Computed values

compound	symmetry	system	method	remark	result	experiment
tetragonal cesium rubidium barium iodide (CsRbBa2I6)	P4/mmm	pressure: 2 GPa	DFT (PBEsol)	doubtful	directionally averaged hole effective mass (harmonic mean) 1.318 m₀	-
tetragonal LiSbHf2O6	I-42m	-	DFT (PBE)	-	directionally averaged hole effective mass (harmonic mean) 1.434 m₀	-
rhombohedral Zr3Ge3N8	R3	-	DFT (PBE)	-	directionally averaged hole effective mass (harmonic mean) 1.435 m₀	-
trigonal Ga6Al2P7As	P3m1	+2.25% biaxial (0001) strain at constant perpendicular cell length	DFT (PBEsol)	-	directionally averaged hole effective mass (harmonic mean) 0.290 m₀; strain energy 12.35 meV/atom; mean in-plane normal stress in the tension-positive convention 4.232 GPa	-
monoclinic SnSi7C8	Pm	(001) in-plane biaxial strain of -1.5%	GFN1-xTB (tight binding)	-	directionally averaged hole effective mass (harmonic mean) 1.160 m₀; strain energy 7.849 meV/atom; mean in-plane normal stress in the tension-positive convention -7.463 GPa	-
orthorhombic bismuth niobium oxide (BiNbO4)	Cmmm	-	DFT (r2SCAN)	-	directionally averaged hole effective mass (harmonic mean) 0.376 m₀	-
chalcopyrite ZnGeP2	I-42d	under uniaxial strain of +0.5% in the [001] direction	optB88-vdW	-	directionally averaged hole effective mass (harmonic mean) 0.179 m₀	unstrained ZnGeP2 (I-42d): hole mass 0.5 m_e (260 to 430 K, transport)
monoclinic TaSbO5	Pm	(100) in-plane biaxial strain of +1.6%	DFT (PBE)	-	directionally averaged hole effective mass (harmonic mean) 2.084 m₀	-
monoclinic calcium tungsten molybdenum oxide (Ca2WMoO8)	C2	(010) in-plane biaxial strain of -0.5%	DFT (PBE)	doubtful	directionally averaged hole effective mass (harmonic mean) 3.617 m₀	-
alpha-Si3N4	-	-	DFT (PBEsol)	-	directionally averaged hole effective mass (harmonic mean) 1.391 m₀	-
trigonal indium aluminum nitride (InAlN2)	P3m1	in the unit cell of GaAlN2	DFT (PBE)	-	directionally averaged hole effective mass (harmonic mean) 0.648 m₀	-
CaSrTi2O6	P4/mmm	at 1.5 GPa	DFT (PBEsol)	doubtful	directionally averaged hole effective mass (harmonic mean) 1.101 m₀	-
BaCa2PAs	P4mm	-	DFT (r2SCAN)	doubtful	directionally averaged hole effective mass (harmonic mean) 1.588 m₀	-
AgLi6BiO6	R-3m	-	DFT (PBE)	-	directionally averaged hole effective mass (harmonic mean) 1.761 m₀	-
beta-Ag3VO4	-	-	r2SCAN+SOC	-	directionally averaged hole effective mass (harmonic mean) 1.592 m₀	-
tetragonal lanthanum scandium aluminum oxide (La2ScAlO6)	I4/m	under uniaxial strain of -2% in the [100] direction	DFT (PBEsol)	-	directionally averaged hole effective mass (harmonic mean) 0.996 m₀; strain energy 3.890 meV/atom; longitudinal stress in uniaxial tension (+) or compression (−) -5.094 GPa	-
rhombohedral lithium gallium sulfide (LiGaS2)	R3m	-	DFT (PBE)	-	directionally averaged hole effective mass (harmonic mean) 0.631 m₀; elastic constant C11 87.51 GPa; elastic constant C12 70.89 GPa; elastic constant C13 18.74 GPa; elastic constant C33 111.2 GPa	-
triclinic cadmium mercury sulfide (CdHg5S6)	P1	-	DFT (r2SCAN)	-	directionally averaged hole effective mass (harmonic mean) 1.450 m₀	-
zinc-blende CdTe	F-43m	on the lattice of HgTe	DFT (PBE)	-	directionally averaged hole effective mass (harmonic mean) 0.151 m₀	unstrained CdTe (F-43m): hole mass 0.72 m_e
Ti3SiO8	C2/m	+1.6% biaxial strain in the (001) plane, other dimensions held	GFN1-xTB (tight binding)	-	directionally averaged hole effective mass (harmonic mean) 0.967 m₀; strain energy 5.904 meV/atom; mean in-plane normal stress in the tension-positive convention 6.426 GPa	-
trigonal molybdenum tin silicide (MoSnSi)	P3_212	-	r2SCAN+D3(BJ)	doubtful: the gap is so narrow that the bands may be inverted	directionally averaged hole effective mass (harmonic mean) 0.629 m₀	-
SnGeSi2O8	Pmmm	+2.4% uniaxial strain along [010]	DFT (PBEsol)	-	directionally averaged hole effective mass (harmonic mean) 1.433 m₀; strain energy 7.017 meV/atom; longitudinal stress in uniaxial tension (+) or compression (−) 10.12 GPa	-
orthorhombic ZnSiN2	Pna21	+2.25% shear strain between [010] and [001]	DFT (PBE)	-	directionally averaged hole effective mass (harmonic mean) 1.166 m₀; strain energy 1.834 meV/atom; tangential stress 2.475 GPa	-
tetragonal BiCuSeO	P4/nmm	-	DFT (r2SCAN)	-	directionally averaged hole effective mass (harmonic mean) 0.609 m₀	hole mass 0.6 m_e (powder)